Formula; Space group; Case; measured; Theory; Remark; Result
C4Te6; P2_1/c, no. 14; -; -; MGGAC; doubtful; hole effective mass (harmonic mean over directions) 1.408 m_e
ZrSnO3; P4mm, no. 99; +0.5% uniaxial strain along [110]; -; r2SCAN; -; hole effective mass (harmonic mean over directions) 0.549 m_e
chalcopyrite AlAgS2; -; -2% biaxial strain in the (100) plane; unstrained AlAgS2 (I-42d): volume 20.80 Å³/atom (diffraction); PET-OMat-S+D3(BJ) (machine-learned potential); -; average volume per atom 20.5 A^3/atom
GaCoRuTa; F-43m, no. 216; +1% biaxial strain in the (111) plane; -; r2SCAN; -; half-trace of the in-plane stress tensor (compression negative) 4.151 GPa
Ba2MnB2O6; R-3m; -; -; PBEsol+DMFT; not the ground state; "long-time d-shell moment in the paramagnet (maximum over sites) 4.845 μB; instantaneous d-shell moment (maximum over sites) 4.860 μB"
CdAgCuGeSe2Te2; P1, no. 1; -2% uniaxial strain along [010]; -; PBEsol; -; average volume per atom 26.6 A^3/atom
SnCd4Se5; I4/mmm, no. 139; -0.75% uniaxial strain along [110]; -; BEEF-vdW; -; "electronic density of states near the Fermi level (within about 0.2 eV) 0.158 states/eV per atom; E_strain 0.375 meV atom⁻¹; uniaxial stress σ (positive in tension) -0.558 GPa"
FeSeO; P2_1/c, no. 14; at 15 GPa; -; PBEsol+DMFT; doubtful: the result may owe much to the strain of another method's geometry; long-time d-shell moment in the paramagnet (maximum over sites) 0.011 μB
chalcopyrite SnZnP2; -; +2% biaxial strain in the (001) plane; -; r2SCAN; -; average volume per atom 23.0 A^3/atom
MoV2C2; Cmc2_1, no. 36; on the lattice of V2CrC2; -; r2SCAN; -; "average nearest-neighbor distance 1.982 Å; average nearest-neighbor distance at the 4-coordinate Mo site 2.153 Å"
Co2NiAl; P4/mmm; -; -; PBEsol; -; frequency of the lowest Γ-point optical mode (negative values denote imaginary frequencies) 187.6 cm⁻¹
CoVGe; P4/nmm, no. 129; -; -; PET-OMat-S (machine-learned potential); -; "elastic stiffness constant C44 38.92 GPa; νH 0.325; polycrystalline longitudinal sound velocity 5.484 km/s; transverse sound velocity vt of the polycrystalline aggregate 2.792 km/s; θD from elastic constants 380.3 K"
Mn4NiC2As; P-6m2; -; -; r2SCAN; -; "crystal density 7.076 g cm⁻³; average nearest-neighbor distance 2.141 Å; lattice constant a 2.924 Å; lattice parameter c 11.96 Å; average nearest-neighbor distance at the 12-coordinate Ni site 2.736 Å"
Ni2W3Ta; Cmmm, no. 65; -; -; PBEsol; -; frequency of the lowest Γ-point optical mode (negative values denote imaginary frequencies) 50.88 cm⁻¹
Pt3NiMgS5O3; Cm, no. 8; -; -; PBEsol; -; electronic density of states near the Fermi level (within about 0.4 eV) 0.388 states/eV per atom
Fe2NbZr3; P4/mmm, no. 123; -; -; r2SCAN; -; "crystal density 7.640 g cm⁻³; average nearest-neighbor distance 2.788 Å; lattice constant a 3.180 Å; lattice parameter c 10.28 Å; first-shell ⟨d⟩ at the Zr site 2.745 Å"
CsCl-type TiCu; -; -; TiCu (P4/nmm): formation enthalpy -19.2 kJ/mol (powder, high-temperature calorimetry); WC; -; enthalpy of formation -0.06 eV/atom
CuGeF6; P-1; -; -; HSE06; -; largest atomic spin magnetic moment 0.866 μB
C2H7N3O2; P-1, no. 2; at 2 GPa; -; r2SCAN+D4; doubtful; hole effective mass (harmonic mean over directions) 2.975 m_e
Cd4Pb2Se3Te3; Cm, no. 8; -; -; PBEsol+D3(BJ); -; hole effective mass (harmonic mean over directions) 0.705 m_e
ZnCd4S4Se; P1; -; -; PET-OMAD-S (machine-learned potential); -; average volume per atom 24.1 A^3/atom
Na3InCl6; R-3; -; -; HSE06; -; theoretical energy band gap 5.23 eV
Al4MnPd5; P4/mmm; -; -; MS-B86bl; not the ground state; magnetic moment per atom 0.45 μB per atom
WSe2; P-6m2, no. 187; at 0.5 GPa; WSe2 (hexagonal, P63/mmc) at ambient pressure: density 9.2 g/cm³ (298 K); r2SCAN+rVV10; -; "lattice constant a 3.299 Å; lattice parameter c 20.17 Å; crystal density 8.959 g cm⁻³; average nearest-neighbor distance 2.532 Å; shortest W–neighbor distance in the first coordination shell 2.532 Å; longest W–neighbour distance in the first coordination sphere 2.532 Å"